Simulation summary

At the r2SCAN+rVV10 level, BiVSiO6 (P-6c2) shows an E_f of -2.1 eV per atom.

At the r2SCAN meta-GGA level, Zn4BeO5 (Pna21) shows an E_f of -1.9 eV per atom.

According to r2SCAN meta-GGA, Y2Rh5AlB2 (P4/mbm) has a K_0 of 186 GPa.

At the DFT (PBEsol) level, the (10-10) Sc6CoSb2 surface (P-62m) (spin polarization neglected) shows an E_vac − E_F of 3.3 eV.

According to DFT (PBEsol), the (010) MnFe surface (Pnma) (spin polarization neglected) has a surface energy of 3.2 J/m^2.

At the r2SCAN meta-GGA level, Na2RhSnO6 (P21/c) shows an E_f of -1.3 eV per atom.

In experiments on SiS2 (I-42d), the volume is 21.34 Å³/atom (diffraction). In experiments on SiS2 (Ibam), the formation enthalpy is -250.6 kJ/mol, or -0.8658 eV/atom (298 K). According to the learned potential PET-MAD, at its own relaxed structure and not DFT's, HP1-silicon disulfide has a mean atomic volume of the MLFF-optimized structure of 24.35 Å3/atom, an E_f (MLIP energies, MLIP-relaxed geometries) of -0.747 eV per atom and a MLIP energy above competing phases (MLIP-relaxed structures) of 12 meV/atom.

At the r2SCAN meta-GGA level, Mn2Cu (Fmmm) shows a shear elastic modulus of 56 GPa and an E of 141 GPa.

According to r2SCAN+rVV10, Cu2BeGeSe4 (Pmn21) has a ρ of 5.44 g/cm3 and an E_coh per atom of 3.81 eV per atom.

At the r2SCAN+rVV10 level, Ag2Ge2RuS5 (Amm2) shows a ρ of 5.32 g/cm3, an energy relative to competing phases of 58 meV/atom and an E_coh per atom of 4.00 eV per atom.

Experiment gives Ga2Te3 (F-43m) a cohesive energy of 3.04 eV per atom (heats of formation). Experiment gives Ga2Te3 (sphalerite, F-43m) a density of 5.75 g/cm³. According to r2SCAN+rVV10, digallium tritelluride (Ga2Te3) (Imm2) has a ρ of 5.54 g/cm3 and an E_coh per atom of 3.09 eV per atom.

At the r2SCAN meta-GGA level, Cr3SnC (Pm-3m) shows a magnetic moment of 0.0 μ_B/atom.

At the r2SCAN meta-GGA level, BaLa2Ga2As4 (P21/c) shows an E_f of -1.2 eV per atom.

At the derived from the RPA on a second structure type (on r2SCAN's orbitals) level, MgTe (P4/nmm) shows an unsigned energy difference vs. the rock salt polymorph (RPA) of 59 meV/atom.

At the HSE06 with spin-orbit coupling level, Sr2Sb2Te3 (R-3m) shows a calculated E_g of 0.5 eV.

According to r2SCANh, LiPbNdIrO6 (P21) has an E_f of -1.9 eV per atom.

At the r2SCAN+rVV10 level, Au2SbI (P3) shows a magnetic moment of 0.0 μ_B/atom.

According to PBEsol+DMFT at 600 K, paramagnetic, V2Cr4Ga3N3 (Cmcm) (double counting: following, bands: pbesol, kelvin: 600) has a DMFT bandgap E_g in the PM phase of 0.0 eV, a correlation-induced mass enhancement calculated with DMFT of 3.76, a DMFT Sommerfeld coefficient per mole of formula units of 140.2 mJ/(mol K²), a long-time μ_loc (DMFT) of 1.90 μ_B and an instantaneous local moment (DFT+DMFT) of 2.68 μ_B.

According to r2SCAN meta-GGA, MnNi4Be2Ga (P4/mmm) has a shear elastic modulus of 100 GPa and an E of 252 GPa.

According to r2SCAN meta-GGA, In2C (P-1) has a ρ of 6.17 g/cm3, an E_coh per atom of 4.12 eV per atom and a N(E_F) of 0.29 per eV per atom.

According to r2SCAN meta-GGA, Mn3PtGa2 (P-6m2) has a maximum local magnetic moment of 3.80 μ_B, a saturation magnetisation μ_0M_s of 0.00 T, a magnitude of the spin polarization at the Fermi level of 0.00 % and a magnetic energy difference ΔE = E_other − E_FM (lowest-energy other order) of -13 meV per magnetic atom.

According to r2SCAN meta-GGA, the (001) Ruddlesden-Popper Sr3Mo2O7 surface has a surface energy of 0.8 J/m^2.

At the r2SCAN meta-GGA level, YMgIr (Pnma) shows a magnetic moment of 0.0 μ_B/atom.

According to DFT (PBEsol), Ti3ZnC2 MAX phase has a ρ of 5.25 g/cm3, an energy relative to competing phases of 30 meV/atom and a N(E_F) of 0.41 per eV per atom.